manganese(II) bromide (MnBr2) (P-31m) by r²SCAN → net spin moment 0.56 Bohr magnetons per atom
NaGa2H7 (Pc) by r²SCAN → ΔEf -0.04 eV/atom
strontium fluoroiodide (SrIF) (Pnma) by HSEsol → theoretical E_gap 5.16 eV
FeLi3MoO5 (P21) by r²SCAN+U → net spin moment 0.00 Bohr magnetons per atom
MnO6V2Y (Pmc21) by r²SCAN → ΔEf -2.84 eV/atom
Al3Ni2Sc3Zn (P-6) by r²SCAN → net spin moment 0.00 Bohr magnetons per atom
AuC2Cs (P4/mmm) by HSE → net spin moment 0.00 Bohr magnetons per atom
Cs7PPd (Cmcm) by r²SCAN → mean atomic volume 86.0 Å^3/atom
I3SbSe2Sn2 (Cmcm) by r²SCAN+rVV10 → mean atomic volume 31.9 Å^3/atom
LuYAu (Pnma) by r²SCAN → net spin moment 0.00 Bohr magnetons per atom
MgSmSn2 (P4/mmm) by the free ion's multiplets → effective paramagnetic moment μ_eff of the isolated f-electron ion at 300 K 1.6 μ_B
CdIr2Sm2 (P4/mbm) by r²SCAN → density 11.91 g/cm3, energy above the convex hull of competing phases 101 meV/atom, density of states at the Fermi energy 0.63 per eV per atom
FO7Ta3 (Cmmm) by r²SCAN → r2SCAN-calculated ε_inf 4.68
ErLiS2 (R-3m) by rev-vdW-DF2 → mean atomic volume 19.7 Å^3/atom
TlHgF3 (R3m) by HSE → theoretical E_gap 3.92 eV
tetragonal rubidium hexabromotellurate (I4/m) by r²SCAN+rVV10 → ΔEf -1.19 eV/atom
CuAu-I-type platinum manganese by r²SCAN → maximum local magnetic moment 4.04 μ_B, μ0M 0.00 T, magnitude of the spin polarisation of the Fermi-level density of states 0.0 %, energy of the lowest non-ferromagnetic order relative to the ferromagnetic state -186 meV per magnetic atom; vs lab value: ordered moment 4.3 μB (powder, for Mn, 295 K, neutron diffraction)
Bi2Cl3O3Y (P21/m) by HSE → theoretical E_gap 4.27 eV
Br6KVW (P312) by r²SCAN+rVV10 → mean atomic volume 31.0 Å^3/atom
MgNa2O12Si5 (C2) by r²SCAN → net spin moment 0.00 Bohr magnetons per atom
AlMnSi (P4/nmm) by r²SCAN → density 4.37 g/cm3, energy above the convex hull of competing phases 40 meV/atom, atomization energy per atom 4.11 eV/atom, density of states at the Fermi energy 0.30 per eV per atom
HNbTe2 (P63/mmc) by r²SCAN+rVV10 → ΔEf -0.55 eV/atom
Nb3Mo3Re2 (R32) by r²SCAN → density 11.89 g/cm3, atomization energy per atom 6.55 eV/atom, density of states at the Fermi energy 0.43 per eV per atom
As2Ge2Te10W5 (P3m1) by r²SCAN+rVV10 → density 8.55 g/cm3, energy above the convex hull of competing phases 49 meV/atom, atomization energy per atom 4.33 eV/atom
La2Co4SnGe3 (P4mm) by r²SCAN → mean atomic volume 18.0 Å^3/atom
Ga2PtRhY2 (Pmn21) by GGA-PBE → shear modulus G 34.6 GPa, Young's modulus E 94 GPa
CrLiMnSe2 (P-4m2) by r²SCAN → maximum local magnetic moment 4.03 μ_B, μ0M 0.00 T
Cs5Rb2Ni2F11 (I4/mmm) by r²SCAN → maximum local magnetic moment 1.69 μ_B, μ0M 0.00 T, energy of the lowest non-ferromagnetic order relative to the ferromagnetic state -62 meV per magnetic atom
Fe2Mn3Se6 (C222), transition: Curie by r²SCAN linear response → Curie-Weiss temperature from linear response -1212 K
AsFMnNiO4 (C2/c) by r²SCAN+U → maximum local magnetic moment 4.23 μ_B, μ0M 0.00 T, energy of the lowest non-ferromagnetic order relative to the ferromagnetic state -13 meV per magnetic atom
Mn2Sb2Sr (I4/mmm) by r²SCAN+rVV10 → ΔEf -0.65 eV/atom
N5Na3Sn2Zr2 (R3m) by r²SCAN → net spin moment 0.00 Bohr magnetons per atom